Simulation summary

rhombohedral TlBiS2 [R-3m, No. 166] by r2SCAN+rVV10 → volume 26.8 Å³/atom [experiment: volume = 26.59 Å³/atom (295 K, diffraction)]